Calculations on a neutral Zn vacancy in MgZnSe₂ [R3m] (28-atom simulation cell, with respect to the elemental phases) with PBEsol yield a formation energy E_f of 3.74 eV.
With PBEsol, we obtain for the (010) surface of AlBN2 [Cm] (5.3 Å film) a CBM depth below vacuum of 3.13 eV.
Calculations on an ultrathin sheet of MoWS₄ [C2/m] (1 ML) with PBE+D3(BJ) yield a CBM depth below vacuum of 4.02 eV.
Calculations on TiV₂Fe₃ [P3̄m1] with PET-OMat-S (machine-learned potential) yield a ΔH_f of -0.22 eV/atom.
With LDA+U, we obtain for a (100)-oriented surface of Na₂LiCo₃O₆ [C2/m] (t_film = 18.9 Å) an E_vac − E_VBM of 4.16 eV.
With r2SCAN+D3(BJ), we obtain for a sheet of Hf2TiS6 [C2/m] (2 layers) a CBM depth below vacuum of 5.62 eV.
Calculations on a sheet of Sn3GeS2Se6 with PBEsol yield a calculated band gap of 0.46 eV.
Calculations on a (001)-oriented surface of pyrite-type PdAs₂ (t_film = 11.9 Å) with PBE yield a WF of 4.70 eV.
With PBEsol, we obtain for Cu₂AgSn [Fm3̄m] a near-Fermi-level density of states (DOS, window half-width ≈ 0.4 eV) of 0.215 states/eV per atom.
With optB88-vdW, we obtain for a neutral Sn vacancy (next to 3 C) in Sn₃Si₅C₄Ge₄ [P3m1] (48-atom simulation cell, with respect to the elemental phases) (remark: doubtful: it includes the strain energy of another functional's geometry) a formation energy E_f of 0.43 eV.
With LDA, we obtain for a neutral Zr vacancy (site 2 of 2) in HfZr₂TiO₈ [Pm] (24-atom simulation cell) a net spin magnetization integrated over the cell of 3.999 μ_B and a highest spin magnetic moment among all atomic sites of 0.432 μ_B.
With PBEsol, we obtain for a (110)-oriented surface of Au₂CuSn [P4mm] (t_film = 5.0 Å) a WF of 4.80 eV.
With LDA, we obtain for a neutral Se vacancy in SnZnSSe [R3m] (28-atom simulation cell, with respect to the elemental phases) (remark: doubtful: it includes the strain energy of another functional's geometry) a formation energy E_f of 2.08 eV.
Calculations on As₂Sb₂S₃Te₃ [C2/m] with PBE yield an a-axis lattice constant of 20.36 Å, a b-axis length of 4.027 Å, a unit cell dimension c of 7.044 Å, a crystallographic density D_x of 5.058 g cm⁻³, a mean nearest-neighbor separation of 2.657 Å and an angle β between the conventional lattice vectors a and c of 97.30 °.
Calculations on a slab model of the (110) surface of Nb (thickness ~9 Å, Ag replacing the outermost Nb atoms) with LDA yield a calculated band gap of 0.00 eV.
Calculations on SnSi3Ge2C2 [Cm] with LDA (remark: doubtful: it includes the strain energy of another functional's geometry) yield a ΔH_f of 0.42 eV/atom.
With PBE, we obtain for the (010) surface of Ca4CTeI2 [C2/m] (6.2 Å film) a mean nearest-neighbor separation of 2.647 Å, a film thickness (nucleus to nucleus) of 4.656 Å and a shortest interatomic contact of 1.328 Å.
Calculations on BaMgC₂O₆ [R3̄m] with r2SCAN yield a ΔH_f of -2.36 eV/atom. When BaMgC2O6 (R-3m) is measured, the formation enthalpy is -2351 kJ/mol (powder, 298.15 K, temperature dependence of the solubility product).
Calculations on a (100)-oriented surface of GeSiO₄ [Pmn2₁] (t_film = 4.2 Å) with revPBE+D3(BJ) (remark: doubtful: it includes the strain energy of another functional's geometry) yield a surface energy per unit area of 2.50 J m⁻².
With r2SCAN, we obtain for a (001)-oriented surface of MnMoO₄ [P2/c] (t_film = 4.7 Å) (remark: not the ground state) a highest spin magnetic moment among all atomic sites of 3.115 μ_B.
With PBE, we obtain for ZrSiO4 [P321] an a-axis lattice constant of 5.362 Å, a unit cell dimension c of 9.990 Å, a crystallographic density D_x of 2.447 g cm⁻³, a mean nearest-neighbor separation of 1.765 Å and an average distance d_avg from Zr to the 4 nearest atoms of 1.960 Å. In experiments on ZrSiO4 (zircon, metamict), the density is 4.598 g/cm³ (single crystal, 298 K, metamict (radiation-damaged), bulk density).
Calculations on an ultrathin sheet of MnCrAl₂O₄Cl₄ [Fmm2] (1 ML) with rVV10 (remark: doubtful) yield an E_vac − E_VBM of 6.20 eV.
With r2SCAN+rVV10, we obtain for a neutral Se-on-S antisite in SnSSe [Imma] (24-atom cell, from the pure elements) (remark: doubtful: it includes the strain energy of another functional's geometry) a formation energy E_f of 0.20 eV.
Calculations on an ultrathin sheet of InS with PBE yield a CBM depth below vacuum of 3.76 eV.
With PBEsol, we obtain for the (11-20) surface of Sb2InP3 [P-6m2] (9.2 Å film) a surface energy per unit area of 0.32 J m⁻².
With SevenNet-0 (machine-learned potential), we obtain for a neutral Ge vacancy (site 1 of 2) in CdZnGe₂O₆ [R3] (40-atom simulation cell, with respect to the elemental phases) a formation energy E_f of 9.21 eV.
With PET-OMat-S (machine-learned potential), we obtain for a (100)-oriented surface of InAl₂Sb₃ [I4̄m2] (t_film = 6.7 Å) a surface energy per unit area of 0.48 J m⁻².
With LDA, we obtain for Al replacing Ga in GaN [Cmc2₁] (1-in-16 doping, with +1.2% equibiaxial strain parallel to (112̄0)) an a-axis lattice constant of 3.124 Å, a b-axis length of 5.531 Å, a unit cell dimension c of 5.206 Å, an avg. dopant–NN distance (4 neighbors) of 1.898 Å and a relative change in volume per atom of -0.269 %.
Calculations on a neutral Sb antisite on the Ga site in InGaAsSb [P3m1] (36-atom simulation cell, with respect to the elemental phases) with PBEsol (remark: doubtful) yield a formation energy E_f of 1.63 eV.
Calculations on LiAg₂Br₃ [Cmmm] with PET-OMat-S (machine-learned potential) yield a ΔH_f of -0.83 eV/atom.
With PBEsol, we obtain for Cd₄HgTe₃Se₂ [Imm2] a calculated band gap of 0.15 eV.
With HSE06, we obtain for the (10-10) surface of delafossite LaCuO2 [R-3m] (6.7 Å film) an E_vac − E_VBM of 5.11 eV.